Computed values

[PBE] PbAl2TiO6 (space group I-42m), at 15 GPa: computed lowest direct bandgap = 1.267 eV
[PBEsol+D3(BJ)] BeHg2Cd2Te5 (space group R3m) (remark: doubtful: the gap is so narrow that the bands may be crossed or inverted): computed lowest direct bandgap = 0.119 eV
[GW (G₀W₀@LDA)] MgZnO2 (space group P3m1): computed lowest direct bandgap = 3.696 eV; vs experimental value: MgZnO2 (alloy, P63mc): band gap 4.5 eV (film)
[PBEsol] SnSiO4 (space group P2), +1.2% isotropic strain within the (100) plane: computed lowest direct bandgap = 2.153 eV
[PBE] Cd4S3Se (space group P3m1): computed lowest direct bandgap = 0.699 eV
[GLLB-SC] Ge4SSe3 (space group Pm), (001)-plane biaxial strain: +2%, cell clamped out of plane: computed lowest direct bandgap = 1.907 eV
[PBE] Na2MoO4 (space group Cmcm): computed lowest direct bandgap = 4.454 eV; vs experimental value: Na2MoO4 (Fd-3m): optical gap 4.57 eV (absorption edge from [F(R)hv]^2 plot, UV-Vis diffuse reflectance)
[r2SCAN] Sn2BiTaO6 (space group Fm-3m): computed lowest direct bandgap = 0.880 eV
[GW (G₀W₀@PBE)] GaN, at 2.5 GPa: computed lowest direct bandgap = 2.948 eV; vs experimental value: GaN (P63mc) at ambient pressure: band gap 3.39 eV (300 K)
[GW (G₀W₀@LDA)] Al3As2Sb (space group P3m1), +3% shear, axes [11-20] and [1-100]: computed lowest direct bandgap = 1.013 eV
[GFN1-xTB (tight binding)] SnSi4Ge5 (space group Imm2), +1% biaxial strain in the (001) plane: computed lowest direct bandgap = 0.153 eV
[optB88-vdW] AlB3N4 (space group Imm2), at 2 GPa: computed lowest direct bandgap = 2.825 eV
[WC] Li8TiO6 (space group R-3), at 9 GPa: computed lowest direct bandgap = 3.694 eV
[HSE06@PBE] HgBr2 (space group P42/nmc): computed lowest direct bandgap = 2.355 eV; vs experimental value: HgBr2 (Cmc21): band gap 3.3 eV
[r2SCAN+rVV10] Cu2InAlTe4 (space group I-4): computed lowest direct bandgap = 0.997 eV
[PBE0@PBE] zircon-type ZrSiO4, [110] axis strained uniaxially by -3%: computed lowest direct bandgap = 7.811 eV